First-principles data

Within r2SCAN, Fe4AlSi3 (R3, rhombohedral) is found to have a largest site-resolved magnetic moment of 1.57 μ_B, a spontaneous magnetization of 0.70 T, a magnitude of the spin polarisation P at the Fermi energy of 69 % and an energetic preference for ferromagnetism over the lowest-lying alternative ordering of 43 meV per magnetic atom.

Within r2SCAN, LaCdTl (P6_3/mmc, hexagonal) is found to have a largest site-resolved magnetic moment of 0.14 μ_B, a spontaneous magnetization of 0.04 T, a magnitude of the spin polarisation P at the Fermi energy of 22 % and an energetic preference for ferromagnetism over the lowest-lying alternative ordering of 13 meV per magnetic atom.

CuNi3O4 (Cmmm, orthorhombic) was studied in r2SCAN+U (remark: the magnetic order is undecided), where its largest site-resolved magnetic moment equals 1.66 μ_B and its spontaneous magnetization equals 0.00 T.

ThMnSi2 (Cmcm, orthorhombic) was studied in r2SCAN, where its largest site-resolved magnetic moment equals 3.04 μ_B, its spontaneous magnetization equals 0.00 T, its magnitude of the spin polarisation P at the Fermi energy equals 0.00 % and its energetic preference for ferromagnetism over the lowest-lying alternative ordering equals -21 meV per magnetic atom.

Within r2SCAN, Zr5Al3 (I4/mcm, tetragonal) (remark: the magnetic order is undecided) is found to have a largest site-resolved magnetic moment of 0.36 μ_B, a spontaneous magnetization of 0.18 T, a magnitude of the spin polarisation P at the Fermi energy of 31 % and an energetic preference for ferromagnetism over the lowest-lying alternative ordering of 0.0 meV per magnetic atom.

Sc2MgN (P6_3/mmc, hexagonal) was studied in r2SCAN, where its largest site-resolved magnetic moment equals 0.18 μ_B, its spontaneous magnetization equals 0.00 T, its magnitude of the spin polarisation P at the Fermi energy equals 0.00 % and its energetic preference for ferromagnetism over the lowest-lying alternative ordering equals -4 meV per magnetic atom.

Within r2SCAN, Zr5AlPb2 (I4/mcm, tetragonal) (remark: the magnetic order is undecided) is found to have a largest site-resolved magnetic moment of 0.11 μ_B, a spontaneous magnetization of 0.05 T, a magnitude of the spin polarisation P at the Fermi energy of 32 % and an energetic preference for ferromagnetism over the lowest-lying alternative ordering of 1 meV per magnetic atom.

Within r2SCAN, Hf3Co8Zn (R3m, rhombohedral) is found to have a largest site-resolved magnetic moment of 1.53 μ_B, a spontaneous magnetization of 0.69 T, a magnitude of the spin polarisation P at the Fermi energy of 55 % and an energetic preference for ferromagnetism over the lowest-lying alternative ordering of 53 meV per magnetic atom.

ErFe2Ge2 (I4/mmm, tetragonal) was studied in r2SCAN (remark: 4f moments left out), where its largest site-resolved magnetic moment equals 2.75 μ_B, its spontaneous magnetization equals 0.75 T, its magnitude of the spin polarisation P at the Fermi energy equals 3 % and its energetic preference for ferromagnetism over the lowest-lying alternative ordering equals 35 meV per magnetic atom.

Within r2SCAN+rVV10, CeRu2Ge2 (I4/mmm, tetragonal) is found to have a largest site-resolved magnetic moment of 0.88 μ_B, a spontaneous magnetization of 0.12 T, a magnitude of the spin polarisation P at the Fermi energy of 32 % and an energetic preference for ferromagnetism over the lowest-lying alternative ordering of 13 meV per magnetic atom. Experimentally, it has an ordered moment of 1.96 μB (for Ce) and a saturation moment per atom of 0.43 μB.

CrZrO4 (C2/c, monoclinic) was studied in r2SCAN+U, where its largest site-resolved magnetic moment equals 1.63 μ_B, its spontaneous magnetization equals 0.00 T and its energetic preference for ferromagnetism over the lowest-lying alternative ordering equals -1 meV per magnetic atom.

CdMnAl4Se8 (P-4, tetragonal) was studied in r2SCAN+rVV10, where its largest site-resolved magnetic moment equals 4.32 μ_B, its spontaneous magnetization equals 0.00 T and its energetic preference for ferromagnetism over the lowest-lying alternative ordering equals -3 meV per magnetic atom.